## orthorhombic KMo$_{2}$OF$_{5}$ (I222)
r2SCAN results
volume: 15.5 Å³ per atom

## rhombohedral Cs$_{2}$MgSn$_{3}$O$_{8}$ (R$\bar{3}$m)
r2SCAN results
volume: 17.4 Å³ per atom

## cubic RbPdCl$_{3}$ (Pm$\bar{3}$m)
r²SCAN+rVV10 results
volume: 24.0 Å³ per atom

## rhombohedral Cs$_{3}$TlF$_{6}$ (R$\bar{3}$c)
PBEsol results
volume: 24.4 Å³ per atom
expt.: Cs3TlF6 (I4/mmm): volume = 22.22 Å³/atom (diffraction)